{"formula": "NaGeH3", "sg": "P21/m", "xc": "GGA-PBEsol", "remark": "doubtful: it relaxed to a cell whose proportions differ from the given one's by over 8%", "cell volume per atom [Å³/atom]": 13.2}
{"formula": "MgMnTeO6", "sg": "P312, trigonal", "xc": "SevenNet-l3i5 (machine-learned potential)", "remark": "not the ground state", "cell volume per atom [Å³/atom]": 11.3}
{"formula": "tetragonal SrTiO3", "sg": "I4/mcm, tetragonal", "xc": "rigid-ion Morse (force field)", "remark": "doubtful", "cell volume per atom [Å³/atom]": 12.1, "lab value": "volume = 11.84 Å³/atom (diffraction)"}
{"formula": "YHfCu4 intermetallic", "sg": "P4/mmm, tetragonal", "xc": "r2SCAN+SOC", "cell volume per atom [Å³/atom]": 16.1}
{"formula": "YNi3Zn2 intermetallic", "sg": "Cmmm, orthorhombic", "xc": "r²SCAN", "cell volume per atom [Å³/atom]": 14.3}
{"formula": "Mg3Sc4Ir", "sg": "P4/mmm", "xc": "SevenNet-l3i5 (machine-learned potential)", "cell volume per atom [Å³/atom]": 21.7}
{"formula": "LaNi2B2C", "sg": "I4/mmm, tetragonal", "xc": "LDA", "cell volume per atom [Å³/atom]": 11.1}
{"formula": "ordered Mg0.5Cd0.5Te", "sg": "Pm, monoclinic", "xc": "PET-MAD-S 1.6 (machine-learned potential)", "cell volume per atom [Å³/atom]": 35.1}